First-principles data

Task: estimate the RPA@r2SCAN result for Ba2AuP [Fm-3m].
Answer: formation energy from the elements -1.03 eV/atom

Task: estimate the DFT (LDA) result for NaSe [P63/mmc].
Answer: formation energy from the elements -0.82 eV/atom
Measurements on it find a formation enthalpy of -193.9 kJ/mol (reaction calorimetry in liquid ammonia).

Q: What does DFT-HSE06 give for YAgS2 [P212121]?
A: The formation energy from the elements is -1.55 eV/atom.

Task: estimate the DFT-r2SCAN result for NiZnAl4 [I41/amd].
Answer: formation energy from the elements -0.27 eV/atom